Calculated properties

According to DFT-PBE, the (11-20) facet of mercury zinc sulfide HgZnS2 (space group P3m1, #156) (7.9 Å slab) has a VBM depth below vacuum of 5.9 eV.

At the DFT-r2SCAN level, the (10-10) surface of wurtzite CdS (space group P63mc) (10.7 Å film) shows a VBM depth below vacuum of 6.2 eV. Experimentally, CdS (P63mc) has an ionisation energy of 7.21 eV.

At the DFT-PBEsol level, a 2D form of bismuth iridium niobium sulfide BiIr2NbS8 (remark: doubtful) shows a VBM depth below vacuum of 5.8 eV.

At the HSEsol level, rutile SnO2(100) (4.8 Å slab) shows a VBM depth below vacuum of 9.3 eV. Measurements on SnO2 (rutile, P42/mnm) find an ionisation energy of 8.5 eV.

According to revPBE, CdHgSSe(11-20) (space group P3m1, #156) (8.4 Å slab) has a VBM depth below vacuum of 5.6 eV.

According to DFT-PBEsol, a neutral Se vacancy (site 3 of 4) in a sheet of BiSb3Se4Te2 (20-atom cell) has a VBM depth below vacuum of 5.1 eV.

At the r²SCAN+D3(BJ) level, a 2D form of Sb4Se3Te3 (space group Cm, #8) (3L) (remark: doubtful) shows a VBM depth below vacuum of 4.6 eV.

At the PBE+D4 level, a 2D form of hexagonal GaTe (2L) shows a VBM depth below vacuum of 4.9 eV. When GaTe (C2/m) is measured, the ionisation energy is 4.95 eV.

At the DFT-r2SCAN level, the (100) surface of GeSiO4 (space group Pmn21) (8.3 Å film) shows a VBM depth below vacuum of 7.1 eV.

At the DFT (LDA) level, the (100) facet of bismuth selenide Bi2Se3 (space group Pnma, #62) (11.7 Å slab) shows a VBM depth below vacuum of 5.5 eV.

At the DFT-PBE level, Zn2SSe(11-20) (space group P3m1, #156) (7.9 Å slab) shows a VBM depth below vacuum of 6.0 eV.

According to RPBE, the (110) facet of magnesium manganese nitride MgMnN2 (space group I-42d, #122) (6.4 Å slab) (remark: doubtful) has a VBM depth below vacuum of 3.6 eV.

According to DFT-PBE, cubic GaSb(110) (17.1 Å slab) has a VBM depth below vacuum of 4.4 eV. Experiment gives it an ionisation energy of 4.76 eV (single crystal, (110) face, photoelectric threshold).

According to DFT-PBEsol, the (110) facet of magnesium cadmium selenide MgCdSe2 (space group I-42d, #122) (12.7 Å slab) has a VBM depth below vacuum of 6.0 eV.

At the DFT-PBE level, LaSi2NbO8(100) (space group I-4m2, #119) (10.3 Å slab) shows a VBM depth below vacuum of 7.0 eV.

At the DFT-PBE level, the (100) facet of aluminum gallium phosphide AlGa2P3 (space group Cmc2_1, #36) (11.6 Å slab) shows a VBM depth below vacuum of 5.5 eV.